Simulation summary

We ran MACE-MPA-0 (machine-learned potential) on La6SbBi5 (C2/m) (ε_[100] = +0.75%, uniaxial) and found that its V/N is 37 Å³ per atom.
When ordered Ba0.75Sr0.25NiO2 (Imm2) (ε_[001] = -1%, uniaxial) is calculated with HSE06, the computed minimum direct energy gap is 3.004 eV.
When HfNiCuAl (P-3m1) is calculated with LDA, the density of states within about 0.2 eV of the Fermi energy is 0.490 states/eV per atom.
When Sc4Ir3 (R-3m) is calculated with PBEsol, the density of states within about 0.2 eV of the Fermi energy is 0.573 states/eV per atom, the Voigt–Reuss–Hill shear modulus is 53.94 GPa, the VRH Young's modulus is 143.3 GPa, the elastic constant C11 is 212.8 GPa, the elastic constant C12 is 104.5 GPa and the elastic constant C13 is 107.3 GPa.
When CaAuBi (P6_3mc) (-1.5% biaxial strain parallel to (0001)) is calculated with PBEsol, the V/N is 25 Å³ per atom. In the lab, unstrained CaAuBi (F-43m) shows a volume of 26.80 Å³/atom (diffraction).
We ran r²SCAN+D3(BJ) on Zr3PtS6Se2 (P3m1) and found that its computed minimum direct energy gap is 1.239 eV.
When Co2CuIn2 (I4/mmm) (ε_[100] = -2.4%, uniaxial) is calculated with r2SCAN, the density of states within about 0.2 eV of the Fermi energy is 0.638 states/eV per atom, the spin polarisation in the vicinity of the Fermi level is -65.68 % and the maximum site-projected spin moment is 1.767 μ_B.
We ran SCAN on In4AlP3As2 (Imm2) and found that its computed minimum direct energy gap is 0.748 eV.
When CClN (P4/nmm) is calculated with DSH, the computed band gap is 10.3 eV.
We ran HISS on NbCu2 (Immm) (remark: without LO-TO splitting) and found that its highest optical phonon frequency at Γ is 230 cm^-1.
When C18H10S4 (P-1) is calculated with LDA, the computed band gap is 1.0 eV.
We ran DD-RSH-CAM on Sn2H2Cl4 (P2_1/c) and found that its computed minimum direct energy gap is 5.815 eV.
We ran r2SCAN on SrLa2ZrO6 (R-3) and found that its volumetric mass density is 5.712 g/cm^3, its mean nearest-neighbour distance is 2.198 Å, its lattice parameter a is 6.146 Å, its lattice parameter c is 14.73 Å and its average nearest-neighbor distance at the 6-coordinate Zr site is 2.113 Å.
We ran CHGNet 0.3.0+D3(BJ) (machine-learned potential) on CH7F5N6O2S (P-1) (under an applied pressure of 2 GPa) (remark: doubtful: it relaxed to a cell whose proportions differ from the given one's by over 8%) and found that its lowest optical phonon frequency at Γ (imaginary shown as negative) is 54.37 cm^-1.
We ran r²SCAN+D3(BJ) on AsSeBr (P63mc) and found that its bulk modulus B is 29 GPa.
We ran MACE-MPA-0 (machine-learned potential) on Ti4InPbN2 (P-6m2) (-1.2% biaxial strain parallel to (0001)) and found that its elastic strain energy is 3.848 meV atom⁻¹ and its mean in-plane stress σ∥ (positive = tensile) is -3.488 GPa.
We ran rigid-ion Morse (force field) on SrCaSiO4 (Cmcm) (remark: doubtful: it relaxed to a cell whose proportions differ from the given one's by over 8%) and found that its lowest optical phonon frequency at Γ (imaginary shown as negative) is 117.2 cm^-1.
When InAl4N2P3 (R3m) (+2% biaxial strain parallel to (0001), zero out-of-plane strain) is calculated with evGW0@r²SCAN, the computed minimum direct energy gap is 0.943 eV.
When CuC2N3 (Cmcm) (-1% uniaxial strain along [001]) is calculated with rev-vdW-DF2, the V/N is 13 Å³ per atom.
When ordered Be2Hf0.25Ti0.75 (Fmmm) (in the Be8HfZr3 lattice) is calculated with r²SCAN-L, the computed band gap is 0.0 eV.
When AlB2 (P6/mmm) (+1.2% shear, axes [11-20] and [1-100]) is calculated with PET-MAD-S 1.6 (machine-learned potential), the elastic strain energy is 0.818 meV atom⁻¹ and the shear stress component is 2.587 GPa.
We ran HSE06 on Sr2MnN2O8 (C2/m) and found that its average nearest-neighbor distance at the 4-coordinate Mn site is 2.063 Å.
We ran PBEsol on Rb2TiClBr5 (I4mm) (in the Rb2ZrClBr5 lattice) and found that its median energy of optical transitions is 5.488 eV.
We ran HSE06 on HfNb2Mo (Immm) and found that its computed band gap is 0.0 eV.